Simulation summary

Calculations on CdZnTe2 (R-3m) with PBE yield a volume of 26.3 A^3/atom.
Calculations on LiCuH2 (R-3m) (started as C2/m) with MACE-MPA-0 (machine-learned potential) yield a volume of 9.4 A^3/atom.
Calculations on ordered Ge0.25Si0.75 (R3m, #160) with Tersoff (force field) yield a volume of 20.6 A^3/atom.
With GFN1-xTB (tight binding), we obtain for MgCdGa4O8 (F-43m, #216) (+1% [110] uniaxial strain) a volume of 11.6 A^3/atom.
With r2SCAN, we obtain for Mo4IrPt2Ag (Pmm2, #25) ((001) biaxial strain, ε = -0.75%) a volume of 15.1 A^3/atom.
With MACE-MPA-0 (machine-learned potential), we obtain for Ti3V2Ge3 (P63/mcm) (-0.8% uniaxial strain along [0001]) a volume of 15.1 A^3/atom.
With PBEsol, we obtain for Sr2TiZrO6 (P4/mmm, #123) a volume of 13.0 A^3/atom.
Calculations on simple cubic elemental tin (at 0.5 gigapascals) with PBE yield a volume of 29.2 A^3/atom. As measured, Sn (I41/amd) at ambient pressure has a volume of 27.05 Å³/atom (diffraction).
With LDA, we obtain for layered Li2MnO3 (C2/m, #12) ((001) biaxial strain, ε = -1.5%) a volume of 7.6 A^3/atom. Measurements on unstrained Li2MnO3 (C2/m) find a volume of 8.24 Å³/atom (diffraction).
With PET-OMat-S (machine-learned potential), we obtain for TiAl3 (Pmm2) a volume of 16.3 A^3/atom.
Calculations on trinickel phosphide (Pm-3m, #221) with MS2 yield a volume of 10.2 A^3/atom. In the lab, Ni3P (I-4) shows a volume of 10.98 Å³/atom (diffraction).
Calculations on SrPbZr2O6 (P4/mmm, #123) with PW91 yield a volume of 14.6 A^3/atom.
With PET-OMat-S (machine-learned potential), we obtain for TaNbP2 (C2) (Imm2 order) a volume of 16.1 A^3/atom.
With WC, we obtain for ordered Rb0.4K0.6Cl (C2/m, #12) ((010) biaxial strain, ε = +1.2%) a volume of 27.1 A^3/atom.
With r2SCAN, we obtain for magnesium silicon nitride (R3m, #160) a volume of 10.8 A^3/atom.
With SevenNet-l3i5 (machine-learned potential), we obtain for ScInGa2S6 (P-3m1, #164) a volume of 21.4 A^3/atom.
With r2SCAN, we obtain for ZrTi4Nb3N8 (R3m, #160) (+3% [0001] uniaxial strain) a volume of 10.4 A^3/atom.
Calculations on S (Pm-3m) (+1% uniaxial strain along [111]) with vdW-DF-C09 (remark: doubtful: the k-mesh, or the interpolation on it, may be too coarse) yield a volume of 16.9 A^3/atom. In experiments on unstrained S (Fddd), the volume is 25.78 Å³/atom (diffraction).
Calculations on Mg4TeSe3 (R3m) with PBEsol yield a volume of 27.8 A^3/atom.
With PET-OMAD-S (machine-learned potential), we obtain for HfTiCSi (Pmn2_1, #31) a volume of 13.1 A^3/atom.
Calculations on Bi2TaSbO8 (Cmmm, #65) with MACE-MPA-0 (machine-learned potential) yield a volume of 14.7 A^3/atom.
Calculations on trilithium bismuthide (P6_3/mmc, #194) with vdW-DF-C09 yield a volume of 21.3 A^3/atom.
Calculations on ordered Ta0.5Nb0.5C (R-3m, #166) with PBEsol yield a volume of 11.0 A^3/atom.
With LDA, we obtain for TiMoS3Se (P3m1) a volume of 17.9 A^3/atom.